1. In2GaAlN4 (I-4, No. 82), Si_In center (site 2 of 2), substitution level 1/8: DFT-PBEsol lattice constant a 4.693 Å, c 9.209 Å, average of the 4 shortest interatomic distances from the doping site 1.815 Å, ΔV_atom/V_atom -2.348 %
2. InAlO3 (R-3, No. 148), N_O center, substitution level 1/24: DFT (r2SCAN) lattice constant a 5.116 Å, c 14.05 Å, average of the 3 shortest interatomic distances from the doping site 2.027 Å, ΔV_atom/V_atom 0.614 %
3. lanthanum orthotantalate (Cmc2_1, No. 36): DFT-PBE lattice constant a 3.974 Å, lattice constant b 14.96 Å, c 5.668 Å [experimental value: a = 3.935, b = 14.757, c = 5.633 Å (diffraction, on the paper's own axes)]
4. RuPtCu2Al8 (C222): DFT-PBEsol lattice constant a 5.004 Å, lattice constant b 8.498 Å, c 8.531 Å